PET-OMAD-S (machine-learned potential) predicts that trigonal TiSi3C4 (space group No. 156) has a volume of 11.0 Å³ per atom. DFT-LDA gives orthorhombic Ta3Al5 (space group No. 47) a calculated band gap of 0.00 eV. DFT (PBE) gives face-centered cubic Ru a second-order elastic constant C44 of 240.4 GPa, an isotropic Poisson ratio (VRH) of 0.252, a polycrystalline longitudinal elastic wave velocity vl of 6.731 km s⁻¹, a polycrystalline shear wave velocity of 3.878 km s⁻¹ and a θD^el of 534.0 K. Measurements on Ru (A3, P63/mmc) find a Debye temperature of 580 K. Measurements on Ru (P63/mmc) find a longitudinal speed of sound of 6.728 km/s (polycrystal, 293 K). Measurements on Ru (hcp, P63/mmc) find a Poisson's ratio of 0.25 (298 K, annealed) and a transverse speed of sound of 3740 m/s. HSE06@PBE gives Ba2ZrSnO6 (space group P4/mmm) (+0.5% uniaxial strain along [100]) a calculated band gap of 3.92 eV. When unstrained BaZr0.5Sn0.5O3 (alloy, Pm-3m) is measured, the band gap is 4.2 eV (UV-vis diffuse reflectance at room temperature). DFT-LDA gives hexagonal WPCl (space group No. 187) (remark: doubtful: it includes the strain energy of another functional's geometry) a heat of formation of -0.14 eV per atom. DFT (PBEsol) predicts that ZrTa8AlC6 (space group P-6m2) (-0.8% biaxial strain in the (0001) plane) has a volume of 12.9 Å³ per atom. DFT (PBEsol) gives trigonal SbAl2P3 (space group No. 156) a frequency of the lowest Γ-point optical mode (negative values denote imaginary frequencies) of 19.02 cm-1. DFT (PBEsol) gives rhombohedral RuNiSi4 (space group No. 166) (at 2 GPa) a volume of 13.8 Å³ per atom.